Calculated properties

monoclinic HfSnS₂Se₂ (Pm, no. 6), at 4 GPa by PBE+D3(BJ) -> V/N 21.7 Å^3/atom
cubic K₂PbClF₆ (Fm-3m, no. 225) by r²SCAN -> V/N 21.3 Å^3/atom
CdZn2S2Se (Imm2) by GGA-PBEsol -> formation energy -0.69 eV per atom
monoclinic ordered Sc₀.₂₅Al₀.₇₅N (Cm, no. 8) by HSE03 -> calculated energy band gap 4.78 eV
rhombohedral MgTl₂As₂ (R-3m, no. 166) by r²SCAN -> formation energy -0.16 eV per atom
monoclinic ordered Ga₁.₅Al₀.₅O₃ (Cm, no. 8), [001] axis strained uniaxially by +1.5% by HSE06@PBE -> calculated energy band gap 4.08 eV [measured: Ga1.5Al0.5O3 (alloy, monoclinic beta, C2/m): band gap = 5.15 eV (film, XPS energy loss onset)]
MoCl3, sheet, +1.2% biaxial strain in its plane by GGA-PBEsol -> ionisation energy 5.25 eV
orthorhombic AgTlTe (Pnma, no. 62), ε_biax = -0.8% in the (001) plane by GGA-PBE -> strain energy E_s 0.365 meV/atom, ⟨σ_∥⟩ (tension positive) -0.252 GPa
BaSc2HfO6 (P4/mmm) by r²SCAN -> electron effective mass m* 0.65 m_e
orthorhombic PtNi₂GeSi₂ (Pmm2, no. 25) by GGA-PBEsol -> bulk modulus B 176 GPa
Sr2TiRuO6 (P4/mmm) by LDA (remark: doubtful) -> maximum spin magnetic moment on a single atom 0.001 μ_B
tetragonal CoPd₂NiAl₄ (I4mm, no. 107) by GGA-PBEsol -> average DOS within approximately ±0.2 eV of the Fermi level 0.520 states/eV per atom, spin polarization near E_F -9.24 %, maximum spin magnetic moment on a single atom 0.432 μ_B
trigonal ordered Si₁.₅Ge₀.₅C (P3m1, no. 156), at 15 GPa by GGA-PBEsol -> average DOS within approximately ±0.4 eV of the Fermi level 0.163 states/eV per atom
Mn2Au (I4/mmm) by GGA-PBE (remark: not the ground state) -> unit-cell edge length a 2.867 Å, c-axis lattice parameter 11.20 Å, theoretical density 11.07 g cm⁻³, mean NN distance 2.713 Å [measured: a = 3.34, c = 8.58 Å (MoSi2 type)]
Mg2Pb (Fm-3m), +2% uniaxial strain along [110], other dimensions held by EAM (force field) (remark: without LO-TO splitting) -> maximum zone-center phonon frequency (no LO-TO splitting) 152 cm⁻¹
wurtzite GaP (P6₃mc, no. 186), under uniaxial strain of +1% in the [11-20] direction, other dimensions fixed by SevenNet-0+D3(BJ) (machine-learned potential) -> strain energy E_s 0.724 meV/atom, uniaxial stress (tension positive) 1.136 GPa
Ga2PAs (Cm), +1.6% uniaxial strain along [001], other dimensions held by GW (G0W0@PBEsol) -> calculated energy band gap 1.56 eV [measured: unstrained Ga2PAs (alloy, F-43m): band gap = 2.0 eV (300 K)]
hcp Ir (P63/mmc) by GGA-PBE -> V/N 14.6 Å^3/atom [measured: Ir (Fm-3m): volume = 14.15 Å³/atom (diffraction)]
orthorhombic Sn₂Si₂CGe₃ (Amm2, no. 38), [010] axis strained uniaxially by +0.5% by SevenNet-l3i5 (machine-learned potential) (remark: doubtful: it relaxed to a cell whose proportions differ from the given one's by over 8%) -> strain energy E_s 0.071 meV/atom, uniaxial stress (tension positive) 0.201 GPa
cubic MgO (Pm-3n, no. 223) by LDA -> calculated energy band gap 2.87 eV [measured: MgO (Fm-3m): band gap = 7.7 eV (direct, optical)]
rhombohedral ordered In₀.₅Ga₀.₅N (R3m, no. 160) by GGA-PBEsol -> calculated minimum direct band gap 0.183 eV [measured: In0.5Ga0.5N (alloy, wurtzite, P63mc): band gap = 1.75 eV (film, 295 K, optical absorption)]
hcp Sc (P63/mmc) by r2SCAN+rVV10 -> average DOS within approximately ±0.2 eV of the Fermi level 1.910 states/eV per atom, average band velocity magnitude at E_F 2.403 10⁵ m/s
orthorhombic KBiHf₂O₆ (Amm2, no. 38) by HSE06@PBE -> calculated energy band gap 5.20 eV
tetragonal TaO₂ (I4₁/amd, no. 141), at 6 GPa by r²SCAN -> average DOS within approximately ±0.2 eV of the Fermi level 0.197 states/eV per atom
orthorhombic CdHgZnSe₃ (Imm2, no. 44) by MACE-MPA-0 (machine-learned potential) -> formation energy -0.51 eV per atom
monoclinic HfGe₄SiN₈ (C2/m, no. 12) by PET-OMat-S (machine-learned potential) -> V/N 10.5 Å^3/atom
rhombohedral CuCoS₂ (R-3m, no. 166) by GGA-PBEsol -> theoretical density 4.988 g cm⁻³, mean NN distance 2.158 Å, unit-cell edge length a 3.317 Å, c-axis lattice parameter 19.56 Å, mean bond length between the Co site and its 6 nearest neighbours 2.220 Å
orthorhombic HfZrV₂O₈ (C222, no. 21) by PBE+U -> magnetic moment 0.17 μB per atom
tetragonal MgLuIn₃Tl₃ (P-4m2, no. 115), ε_biax = +0.5% in the (001) plane by PET-OMat-S (machine-learned potential) -> V/N 26.3 Å^3/atom
cubic Li₂AuSb (F-43m, no. 216), [111] axis strained uniaxially by +0.8% by r²SCAN -> average DOS within approximately ±0.2 eV of the Fermi level 0.052 states/eV per atom, strain energy E_s 0.367 meV/atom, uniaxial stress (tension positive) 0.950 GPa
monoclinic CuGaW₂O₈ (P2, no. 3) by HSE -> calculated energy band gap 1.37 eV
triclinic La₄LuSc₃O₁₂ (P-1, no. 2), shear strain of +1.5% between the [010] and [100] directions by GGA-PBE -> reciprocal of the direction-averaged inverse hole effective mass 1.082 m_e